Simulation summary

Mo2RuV3 [Cmmm]
functional: r2SCAN+D3(BJ)-ATM
volume per atom: 14 A^3/atom

Ba2IrZn6 [P-3m1]
functional: PET-OMat-S (machine-learned potential)
remark: doubtful: it relaxed to a cell whose proportions differ from the given one's by over 8%
volume per atom: 24 A^3/atom

InAlGaBP4 [Pm]
functional: HSE06
volume per atom: 19 A^3/atom

RhAl3 [P63/mmc]
functional: OFR2
volume per atom: 15 A^3/atom

AlCoRuZr [Imm2]
functional: PET-OMat-S (machine-learned potential)
volume per atom: 15 A^3/atom

CoCu2Ni [P3m1]
functional: EAM (force field)
volume per atom: 11 A^3/atom

CdNi6O8Sr [Pm-3]
functional: OFR2
volume per atom: 10 A^3/atom

Sb6S4Se2Te3 [Cm]
functional: rVV10
volume per atom: 29 A^3/atom

ClIK2 [P4/mmm]
functional: LDA
volume per atom: 35 A^3/atom

Ca3SO5 [Imm2]
functional: HSE06
volume per atom: 14 A^3/atom

Cr3MoFe2 [Amm2]
functional: MACE-MPA-0 (machine-learned potential)
volume per atom: 12 A^3/atom

Al2As6GaIn3 [Cm]
functional: r2SCAN
volume per atom: 25 A^3/atom

CaCsH4Rb [Cmcm]
functional: HSE06
volume per atom: 23 A^3/atom

CoO6Pt2 [P-31m]
functional: PET-OMat-S (machine-learned potential)
volume per atom: 11 A^3/atom

AlGa2Sc12Zn [Imm2]
functional: PBEsol
volume per atom: 20 A^3/atom

Cl2CoS2 [C2/m]
functional: r2SCAN+rVV10
volume per atom: 20 A^3/atom

In6N2PTi6 [C2/m]
functional: r2SCAN
volume per atom: 18 A^3/atom

V2W [P63/mmc]
functional: r2SCAN
volume per atom: 14 A^3/atom

AsF5Ge [P1]
functional: r2SCAN+rVV10
volume per atom: 15 A^3/atom

Rh3Ti [Pmmn]
functional: PET-MAD-S 1.6 (machine-learned potential)
volume per atom: 14 A^3/atom
lab value: Rh3Ti (Pm-3m): volume 13.96 Å³/atom (diffraction)

In3Pt2 [P-3m1]
functional: PBEsol
volume per atom: 20 A^3/atom

Fe3Ni2Pd2Pt2 [Cm]
functional: r2SCAN
volume per atom: 13 A^3/atom

Sr2NiO3Cl [P4/nmm]
functional: MACE-MPA-0 (machine-learned potential)
volume per atom: 16 A^3/atom

Fe8Ir [C2/m]
functional: PBEsol
volume per atom: 11 A^3/atom

Hg3MgS2Te2 [Cm]
functional: HSE06
volume per atom: 30 A^3/atom

chalcopyrite CuInS2
functional: HSE06
volume per atom: 22 A^3/atom
lab value: volume 21.20 Å³/atom (diffraction)

AgGe2Hf [P4/nmm]
functional: PBEsol
volume per atom: 17 A^3/atom

CaFH [Pmc2_1]
functional: N12
volume per atom: 12 A^3/atom

MnPtSSe3 [Pm]
functional: SCAN+rVV10
remark: doubtful: the cell isn't fully relaxed
volume per atom: 21 A^3/atom

O4PtSn [Cmmm]
functional: HSE06
volume per atom: 11 A^3/atom

HgS4Zn3 [P3m1]
functional: HSE06
volume per atom: 21 A^3/atom

GeTe2 [P-3m1]
functional: r2SCAN+rVV10
volume per atom: 27 A^3/atom